DFT results

[PET-MAD-S 1.6 (machine-learned potential)] PdPtZr2 (Cmmm, #65): VRH shear modulus G = 35.78 GPa, Hill Young's modulus EH = 98.41 GPa, ν (Hill average) = 0.375, longitudinal wave speed cL in a polycrystal = 4.064 km s⁻¹, vt (polycrystal) = 1.815 km s⁻¹, Debye temperature derived from elastic moduli = 230.5 K
[PET-OMAD-S+D3(BJ) (machine-learned potential)] MgZn4S5 (R3m): VRH shear modulus G = 27.99 GPa, Hill Young's modulus EH = 74.80 GPa, C11 = 123.0 GPa, C12 = 56.48 GPa, C13 = 47.92 GPa, C33 = 134.6 GPa
[DFT-PBEsol] α-cristobalite SiO2 (P41212): VRH shear modulus G = 39.80 GPa, Hill Young's modulus EH = 61.47 GPa, C11 = 52.54 GPa, C12 = 3.05 GPa, C13 = -7.02 GPa; vs experiment: shear modulus = 39.1 GPa (α-cristobalite, 298 K, isotropic average), Young's modulus = 65.2 GPa (single crystal, Brillouin scattering), C11 = 59.4 GPa (Brillouin scattering), C12 = 3.8 GPa (Brillouin scattering), C13 = -4.4 GPa (single crystal, Brillouin scattering)
[PET-OMAD-S (machine-learned potential)] AlGa2In3P6 (C222, #21): VRH shear modulus G = 34.37 GPa, Hill Young's modulus EH = 88.89 GPa, ν (Hill average) = 0.293, theoretical Vickers hardness (Hv, empirical model) = 5.190 GPa, longitudinal wave speed cL in a polycrystal = 5.258 km s⁻¹, vt (polycrystal) = 2.845 km s⁻¹